When CaO (Fm-3m) is measured, the shear modulus is 80.59 GPa (300 K), the Young's modulus is 181 GPa (polycrystal, 273 K), the C11 is 220.5 GPa (lime, single crystal, 298 K), the C12 is 62 GPa (200 K) and the C44 is 80.6 GPa (298 K, quoted from Dragoo and Spain). We ran GGA-PBEsol on CaO and found that its Hill-averaged shear modulus G_H is 80.29 GPa, its E_Hill is 195.7 GPa, its C11 is 229.4 GPa, its C12 is 59.28 GPa and its C44 is 77.27 GPa.